Formula; Space group; Case; expt.; Functional; Remark; Result
triclinic ordered In₀.₅Ga₀.₅As; P1, No. 1; -; -; PBEsol+D3(BJ); doubtful: it includes the strain energy of another functional's geometry; relative energy vs. C2 ordering 0.402 meV atom⁻¹
orthorhombic Fe₄GaAlB₄; Cmmm, No. 65; spin polarization neglected; -; SCAN; -; DOS within ~0.2 eV of E_F 0.690 states/eV per atom
CoCu; P63/mmc; -; -; LAK; doubtful: it includes the strain energy of another functional's geometry; ΔE_f 0.09 eV/atom
triclinic cadmium gallium selenide; P1, No. 1; -; CdGa2Se4 (I-4): volume 25.28 Å³/atom (diffraction); PBEsol; -; cell volume per atom 25.1 A^3/atom
tetragonal ordered Hf₀.₅Zr₀.₅O₂; I4̄m2, No. 119; -; -; PBE0; -; calculated VBM–CBM gap 6.42 eV
Ag5CuSn2; P21/m; -; -; PBEsol; -; cell volume per atom 17.5 A^3/atom
SiO2; Pna21; +2.4% uniaxial strain along [001]; unstrained SiO2 (P3121): volume 12.56 Å³/atom (diffraction); PBE+D3(BJ); -; cell volume per atom 14.7 A^3/atom
monoclinic MnMoGe₂; P2₁, No. 4; -; -; MACE-MPA-0 (machine-learned potential); -; cell volume per atom 14.9 A^3/atom
Al5BP6; Cm; -; -; r2SCAN; -; CBM effective mass 0.34 mₑ
monoclinic Cd₂Ti₂P₃Cl₃; C2/m, No. 12; -; -; LDA; doubtful: it includes the strain energy of another functional's geometry; ΔE_f -0.69 eV/atom
trigonal Hf₃ZrNb₂N₆; P3m1, No. 156; (0001) biaxial strain, ε = -1.2%; -; PET-OMat-S (machine-learned potential); -; cell volume per atom 11.4 A^3/atom
orthorhombic Lu₂Fe₂CoSi₅; Ibam, No. 72; -; -; PBE; -; "a-axis length 9.319 Å; cell parameter along the b axis 11.70 Å; unit cell dimension c 5.271 Å"
TiPdSi2; Pmc21; +3% biaxial strain in the (001) plane; -; PBEsol; -; "E_strain 15.79 meV atom⁻¹; ⟨σ_∥⟩ (tension positive) 5.762 GPa"
rhombohedral Lu₄Ti₃O₁₂; R3̄, No. 148; -; -; PBE0; -; calculated lowest direct bandgap 4.996 eV
orthorhombic LaBi₂; Cmce, No. 64; -; -; PET-MAD-S 1.6 (machine-learned potential); without LO-TO splitting; top zone-centre optical mode 111 1/cm
CoWP; Pnma; +3.6% shear strain between [010] and [001]; -; r2SCAN; -; calculated VBM–CBM gap 0.00 eV
ordered W₀.₂₅Mo₀.₇₅O₃; -; sheet, ε_yy = +2%, other strain components zero, y in-plane and ⊥ shortest lattice vector; -; r2SCAN; doubtful; E_strain 4.014 meV atom⁻¹
monoclinic ScYSi₂O₇; C2, No. 5; -; -; PBEsol; -; ΔE_f -3.31 eV/atom
rhombohedral MgGeSi; R3m, No. 160; -; -; PBE; -; "DOS within ~0.2 eV of E_F 0.274 states/eV per atom; mean carrier speed at the Fermi energy 7.699 10⁵ m/s"
tetragonal Cs₂AuTlI₆; P4/mmm, No. 123; -; -; r2SCAN+D4; -; DOS within ~0.2 eV of E_F 0.302 states/eV per atom
tetragonal Pb₂SbF; P4/mmm, No. 123; -; -; r2SCAN; -; calculated VBM–CBM gap 0.00 eV
hexagonal ZrScInC; P6̄m2, No. 187; (101̄0) biaxial strain, ε = -1%; -; PET-MAD-S 1.6 (machine-learned potential); -; cell volume per atom 18.2 A^3/atom
Mg2CoB2O6; Pnnm; -; -; r2SCAN; -; largest atomic spin magnetic moment 2.670 μ_B
In2Ga2SSe3; -; sheet, -0.75% biaxial strain in its plane; -; GLLB-SC; -; calculated lowest direct bandgap 3.221 eV
tetragonal Cs₂AuBiI₆; P4/mmm, No. 123; -; -; SCAN; doubtful; DOS within ~0.2 eV of E_F 0.201 states/eV per atom
orthorhombic ordered Si₁.₅Ge₀.₅C; Cmc2₁, No. 36; -; -; PW91; doubtful; DOS within ~0.4 eV of E_F 0.204 states/eV per atom
W₂MoTe₆; -; sheet; -; HSEsol; -; calculated lowest direct bandgap 1.658 eV
Sr3Zr2TiO9; Cmmm; -; -; r2SCAN+SOC; -; calculated VBM–CBM gap 3.03 eV
hexagonal CoPt; P6₃/mmc, No. 194; magnetic moments reversed on every other (0001) plane; CoPt (P4/mmm): ordered moment 1.7 μB (powder, for Co, neutron diffraction); PBEsol; -; "DOS within ~0.4 eV of E_F 1.474 states/eV per atom; largest atomic spin magnetic moment 1.859 μ_B; total energy with respect to the ferromagnetically initialised solution 125.9 meV per Co atom"
La2ScAlO6; Fm-3m; -; -; MACE-MPA-0 (machine-learned potential); without LO-TO splitting; top zone-centre optical mode 768 1/cm
trigonal SrMg₂SnH₈; P3̄m1, No. 164; -; -; HSE03; -; calculated VBM–CBM gap 1.60 eV
tetragonal PdCuIn₄; I422, No. 97; -; -; MACE-MPA-0 (machine-learned potential); -; cell volume per atom 20.5 A^3/atom